formula & space group & case & theory & remark & atomic volume [Å³/atom] & expt. \\
\hline
In3GaSb4 & P-43m & - & r2SCAN meta-GGA & - & 33.6 & - \\
BaMnSnSb & Cmcm & - & HSE06 hybrid DFT & - & 30.8 & - \\
CuCoP & P4/nmm & - & DFT (PBEsol) & - & 11.5 & - \\
BaZnSi & P63/mmc & - & r2SCAN meta-GGA & - & 26.9 & volume = 26.90 Å³/atom (diffraction) \\
TiMo$_3$S$_6$Te$_2$ & P3m1, No. 156 & - & HSE06+D3(BJ) & - & 18.5 & - \\
intermetallic Ta$_3$Nb$_4$ & I4/mmm, No. 139 & biaxial ε$_∥$ = -2.4%, (001) plane & WC & - & 17.3 & - \\
K$_2$ZrClI$_3$Br$_2$ & Cm, No. 8 & - & PBE0 & doubtful: this method may have relaxed the cell to another structure than the given one & 40.2 & - \\
tin silicide SnSi$_3$ & Pmmn, No. 59 & biaxial ε$_∥$ = -1.5%, (010) plane & PET-OMat-S (machine-learned potential) & - & 23.3 & - \\
actinium oxide Ac$_2$O$_3$ & P$\bar{3}$m1, No. 164 & 4 GPa & PET-OMat-S+D3(BJ) (machine-learned potential) & - & 16.7 & Ac2O3 (P-3m1) at ambient pressure: volume = 18.16 Å³/atom (diffraction) \\
Cs$_2$CdCl$_2$Br$_2$ & I4/mmm, No. 139 & - & DFT-LDA & - & 32.4 & - \\
intermetallic Zr$_3$ScCd$_4$ & I4mm, No. 107 & - & rVV10 & - & 22.6 & - \\
Zr2VB4 & Immm & +2.4% biaxial strain in the (001) plane & r2SCAN meta-GGA & - & 11.4 & - \\
YGaO2S & P4mm & - & DFT (PBEsol) & - & 15.2 & - \\
CdPO2Cl & P21/m & - & r2SCAN meta-GGA & - & 16.4 & - \\
iron arsenide FeAs$_2$ & Pnnm, No. 58 & - & DFT-LDA & - & 14.4 & volume = 15.19 Å³/atom (diffraction) \\
ScAu5 & F-43m & - & r2SCAN meta-GGA & - & 18.8 & - \\
tantalum silicide TaSi & Pnma, No. 62 & - & PET-OMAD-S (machine-learned potential) & - & 15.0 & - \\
FeP & Cmcm & - & r2SCAN meta-GGA & - & 10.9 & FeP (Pna21): volume = 11.65 Å³/atom (diffraction) \\
AlPO4 & P21 & -1.2% biaxial strain in the (001) plane & HSE06 hybrid DFT & - & 15.7 & unstrained AlPO4 (P3121): volume = 12.89 Å³/atom (diffraction) \\
Ga$_5$N$_2$As$_3$ & R3m, No. 160 & 12 GPa & r²SCAN+D3(BJ)-ATM & - & 16.0 & - \\
SrGeBr$_6$ & Fm$\bar{3}$m, No. 225 & - & r²SCAN+rVV10+SOC & - & 41.1 & - \\
Ti$_3$S$_3$Se$_2$Te & R3, No. 146 & +3.6% [0001] uniaxial strain & r²SCAN+D3(BJ) & - & 22.2 & - \\
InCu & P63/mmc & at 5 GPa & SOGGA & - & 17.2 & - \\
Co2FeGa & P4/mmm & - & DFT-LDA & - & 10.8 & Co2FeGa (Fm-3m): volume = 11.80 Å³/atom (diffraction) \\